Calculated properties

* Mn$_{5}$GeSi$_{2}$ in #38: r²SCAN+rVV10 atomic volume 12.9 Å³/atom
* CdSiP2 in I-42d: HSE06+D3 atomic volume 20.5 Å³/atom
* CuFeO$_{3}$ in #12: r²SCAN+U atomic volume 12.4 Å³/atom
* Ca$_{2}$Mg$_{3}$Al in #194: r²SCAN+rVV10 atomic volume 25.9 Å³/atom
* Pd$_{3}$Sn$_{2}$Sb in #63: r²SCAN+rVV10 atomic volume 20.0 Å³/atom
* orthorhombic scandium(III) molybdate: r²SCAN atomic volume 18.2 Å³/atom
* Sr$_{2}$Au$_{3}$In$_{2}$ in #63: r²SCAN atomic volume 25.8 Å³/atom
* CaPt$_{3}$O$_{6}$ in #65: r²SCAN+rVV10 atomic volume 11.8 Å³/atom
* La$_{3}$HfBi$_{5}$ in #193: r²SCAN+rVV10 atomic volume 30.1 Å³/atom; vs observed: volume 29.77 Å³/atom (293 K, diffraction)
* cubic ZrO2 in Fm-3m: r²SCAN atomic volume 11.0 Å³/atom; vs observed: volume 11.34 Å³/atom (diffraction)
* Ti$_{36}$In$_{18}$CN$_{17}$ in #164, nonmagnetic calculation: r²SCAN atomic volume 14.3 Å³/atom
* LiBaN in Pnma: r²SCAN atomic volume 18.6 Å³/atom